## monoclinic HfTe3 (P21/m, #11)
r2SCAN+D3(BJ) results
volume: 29.0 Å³/atom

## monoclinic Al3Ga2N5 (C2/m, #12), neutral interstitial O (O(i)), calculated in a cell of 40 atoms
GAM results
calculated largest gap near EF: 2.942 eV
calculated gap between the highest occupied and lowest unoccupied levels: 2.942 eV
lab value: Al0.6Ga0.4N (alloy, wurtzite, P63mc): band gap 4.72 eV (film, 295 K, optical transmission)

## MnCa2I6, S incorporated on the I sublattice (S(I)) in a sheet, 1 out of 24
r2SCAN+rVV10 results
total spin magnetic moment of the cell: 19 Bohr magnetons
max. atomic spin moment ms: 4.661 Bohr magnetons

## rhombohedral Pb3MgS4 (R-3m, #166)
HSE06 results
calculated band gap Eg: 0.83 eV

## orthorhombic Ga5NiCoLa (Imm2, #44)
r2SCAN+rVV10 results
calculated band gap Eg: 0.00 eV

## WSSe (Pnnm), neutral W vacancy, 24-atom cell
HSE06+D3(BJ) results
calculated largest gap near EF: 0.256 eV
calculated gap between the highest occupied and lowest unoccupied levels: 0.256 eV
lab value: WSSe (P3m1): optical gap 1.84 eV (film, 1 layer, photoluminescence band centre)

## Ti5Nb3CN7 (Cm), Zr substituting for Ti (site 3 of 4), 1 in 10
r2SCAN+SOC results
substitutional energy: 0.18 eV

## Zr6C2N, (101) slab, approximately 10 Å in thickness, {301}-oriented with respect to the parent tetragonal axes
HSE12s results
remark: doubtful: this k-mesh is coarse for a metal
workfunction: 3.15 eV